{"formula": "LiScS2", "sg": "R-3m", "case": "ε = +2.25% along [1-100], all other strain components zero", "xc": "PW91", "computed band-gap energy [eV]": 1.45}
{"formula": "zinc blende beryllium selenide", "sg": "F-43m", "case": "ε = +1.5% along [111], all other strain components zero", "xc": "GW (G₀W₀@PBE)", "computed band-gap energy [eV]": 3.73, "experiment": "unstrained BeSe (F-43m): band gap 4.2 eV"}
{"formula": "B2NP", "sg": "P-4m2", "case": "-1.5% biaxial strain in (001), no Poisson relaxation", "xc": "PBE0@PBE", "computed band-gap energy [eV]": 2.68}
{"formula": "RbCaAs", "sg": "P4/nmm", "xc": "PBEsol+SOC", "computed band-gap energy [eV]": 1.34}
{"formula": "GaAlN2", "sg": "P3m1", "case": "-2.4% biaxial strain in the (0001) plane", "xc": "HSE06@PBE", "computed band-gap energy [eV]": 4.30}
{"formula": "Sr2ZnN2", "sg": "I4/mmm", "xc": "GW (G₀W₀@PBE)", "computed band-gap energy [eV]": 1.70}
{"formula": "SrGaSnH", "sg": "P3m1", "xc": "DFT-PBE", "computed band-gap energy [eV]": 0.48}
{"formula": "GaBP2", "sg": "P-4m2", "xc": "HSE06@PBE", "computed band-gap energy [eV]": 1.07}
{"formula": "niningerite (magnesium sulphide)", "xc": "HSE06@PBE", "computed band-gap energy [eV]": 3.90}
{"formula": "K2NiF4-type barium orthostannate", "case": "+0.8% strain applied along the [001] axis", "xc": "HSE06@PBE", "computed band-gap energy [eV]": 4.37}
{"formula": "rock salt barium sulphide", "case": "biaxial ε_∥ = +0.75%, (111) plane", "xc": "GLLB-SC", "computed band-gap energy [eV]": 4.40, "experiment": "unstrained BaS (NaCl type, Fm-3m): band gap 3.81 eV (single crystal, 2 K, indirect, X conduction band to Gamma valence band)"}
{"formula": "Cd2HgSe3", "sg": "I-4m2", "xc": "mBJ", "computed band-gap energy [eV]": 1.22}
{"formula": "Ti2AgAl", "sg": "P3m1", "xc": "DFT-r2SCAN", "computed band-gap energy [eV]": 0.00}
{"formula": "BeZnSeTe", "sg": "P3m1", "xc": "GW (G₀W₀@PBE)", "computed band-gap energy [eV]": 2.46}
{"formula": "rock-salt CaO", "sg": "Fm-3m", "case": "+1.6% uniaxial strain along [111], other dimensions held", "xc": "GW (G₀W₀@PBE)", "computed band-gap energy [eV]": 5.93, "experiment": "unstrained CaO (Fm-3m): band gap 6.9 eV (direct, from optical data)"}
{"formula": "Ca2AsI", "sg": "R-3m", "xc": "DFT-PBEsol", "computed band-gap energy [eV]": 1.36}
{"formula": "ZnAl2O4 spinel", "sg": "Fd-3m", "case": "+0.8% uniaxial strain along [001]", "xc": "GLLB-SC", "computed band-gap energy [eV]": 6.71}
{"formula": "anti-La2O3-type Mg3Sb2", "case": "at 2 gigapascals", "xc": "PBE+D4", "remark": "doubtful: the gap is so narrow that the bands may be crossed or inverted", "computed band-gap energy [eV]": 0.05, "experiment": "Mg3Sb2 (α, P-3m1) at ambient pressure: band gap 0.82 eV (298 K)"}
{"formula": "antifluorite disodium sulfide", "sg": "Fm-3m", "case": "biaxial ε_∥ = +1%, (001) plane", "xc": "DFT-PBE", "computed band-gap energy [eV]": 2.48}
{"formula": "löllingite (iron diarsenide)", "case": "-3% strain applied along the [100] axis", "xc": "GW (G₀W₀@PBEsol)", "computed band-gap energy [eV]": 0.44, "experiment": "unstrained FeAs2 (Pnnm): band gap 0.22 eV"}
{"formula": "ordered AlSb0.25As0.75", "sg": "I-42m", "xc": "HSE06@PBE", "computed band-gap energy [eV]": 1.74}
{"formula": "CdMg2S3", "sg": "I-4m2", "xc": "PBE0@PBE", "computed band-gap energy [eV]": 4.19}
{"formula": "sodium azide", "sg": "R-3m", "case": "+3% strain applied along the [0001] axis", "xc": "HSE06@PBE", "computed band-gap energy [eV]": 5.17}
{"formula": "rock salt scandium arsenide", "case": "at 8 gigapascals", "xc": "DFT-PBE", "computed band-gap energy [eV]": 0.00, "experiment": "ScAs (Fm-3m) at ambient pressure: band gap 0 eV (metallic, no gap)"}